Computed values

We ran PBEsol on Ta$_2$W$_2$Mo [Fmm2] (ε_[001] = -1.6%, uniaxial) and found that its distance from tantalum to the furthest atom in its first coordination sphere is 3.273 angstrom and its mean ε$_{trans}$ is 0.539 %.
When alpha-trisilicon tetranitride (+4.5% shear deformation between [1$\bar{1}$00] and [0001]) is calculated with PBE, the calculated smallest direct gap is 4.581 eV. In experiments on unstrained Si3N4 (P31c), the optical gap is 5.6 eV (powder, diffuse reflectance edge).
We ran RPBE on ordered Sn$_{1.5}$Ge$_{0.5}$C [I$\bar{4}$m2] (ε_[110] = -0.75%, uniaxial) and found that its mean density of states in a window of roughly ±0.2 eV centred on E$_F$ is 0.134 states/eV per atom, its energy relative to the unstrained structure is 0.422 meV/atom and its uniaxial stress (+ tensile, − compressive) is -0.683 GPa.
We ran PBE on Ca$_2$SnTiO$_6$ [Pmm2] (remark: without LO-TO splitting) and found that its ω$_{max}$(Γ) is 751 cm^-1.
When WVF$_6$Cl$_2$ [Fm$\bar{3}$m] is calculated with LDA, the maximum atom-resolved spin moment is 2.337 μ_B.
When TiMoSi$_2$ [Pmmm] is calculated with PW91, the mean density of states in a window of roughly ±0.2 eV centred on E$_F$ is 0.551 states/eV per atom and the average Fermi velocity is 4.769 10⁵ m/s.
When InGaAlAs3 [Cm] (+1% uniaxial strain along [001]) is calculated with r²SCAN, the calculated energy gap is 1.03 eV.
When face-centered cubic cobalt metal (ε_[111] = +1%, uniaxial) is calculated with PBE, the magnetization M is 1.67 Bohr magnetons per atom. Experimentally, unstrained Co (fcc, Fm-3m) has a saturation moment per atom of 1.7 μB (bulk phase value).
We ran PBE+D3(BJ) on BiTe [P-3m1] (+0.8% biaxial strain in the (0001) plane) and found that its lattice strain Δd/d$_0$ of the (0001) planes is -0.911 %.
We ran GFN1-xTB (tight binding) on SnPt$_3$SSe$_7$ [P3m1] (biaxial ε$_∥$ = +1.6%, (0001) plane) and found that its atomic volume is 18.8 Å³/atom.
When BiRuTi$_2$O$_6$ [R3] is calculated with PBE (remark: doubtful: it includes the strain energy of another functional's geometry), the E$_{form}$ is -1.94 eV/atom.
We ran PBE on GaAlNAs [Pmm2] (biaxial ε$_∥$ = +1.5%, (001) plane) and found that its distance from arsenic to the furthest atom in its first coordination sphere is 2.416 angstrom and its lattice strain Δd/d$_0$ of the (001) planes is -1.815 %.
When Hf$_2$Zr$_2$NbO$_{10}$ [R$\bar{3}$m] is calculated with PBEsol, the atomic volume is 10.6 Å³/atom.
When ordered Mn$_3$Sn$_{0.5}$Ge$_{0.5}$ [P4/mmm] is calculated with MS2 (remark: not the ground state), the magnetization M is 1.71 Bohr magnetons per atom.
When ordered Sn$_{0.4}$Ge$_{0.6}$Te [C2/m] is calculated with rev-vdW-DF2, the calculated energy gap is 0.33 eV.
When InNaO [P4/mmm] is calculated with SevenNet-l3i5 (machine-learned potential), the atomic volume is 16.5 Å³/atom.
We ran LDA on SiGe2 [P-3m1] and found that its calculated energy gap is 0.51 eV.
When ordered W$_{0.5}$Mo$_{0.5}$S$_2$ [R3m] is calculated with vdW-DF-C09, the calculated smallest direct gap is 1.604 eV. Experimentally, W0.5Mo0.5S2 (alloy, 2H, P63/mmc) has a smallest direct gap of 1.94 eV (80 K, reflectance spectroscopy).
When cubic cadmium(II) sulfide [F$\bar{4}$3m] (ε_[001] = +3%, uniaxial) is calculated with Stillinger-Weber (force field), the atomic volume is 25.2 Å³/atom. In experiments on unstrained CdS (F-43m), the volume is 24.81 Å³/atom (diffraction).
We ran PBEsol on La$_2$CoZrO$_6$ [P4/mmm] and found that its atomic volume is 12.5 Å³/atom.
When GeSiP$_2$O [Cc] is calculated with SevenNet-l3i5 (machine-learned potential), the bulk modulus is 26 GPa.
When Be$_3$CdO$_4$ [Pm] (biaxial ε$_∥$ = +3%, (001) plane) is calculated with r2SCAN+rVV10, the calculated energy gap is 2.38 eV.
When In$_3$Ge [Fm$\bar{3}$m] is calculated with PBE, the atomic volume is 26.0 Å³/atom.
When ZrWZn$_6$ [P4/mmm] is calculated with LDA, the crystal density is 9.724 g/cm³, the mean distance to the closest neighbouring atom is 2.681 angstrom, the a is 3.840 angstrom, the unit cell dimension c is 7.727 angstrom and the mean bond length between the Zr site and its 12 nearest neighbours is 2.758 angstrom.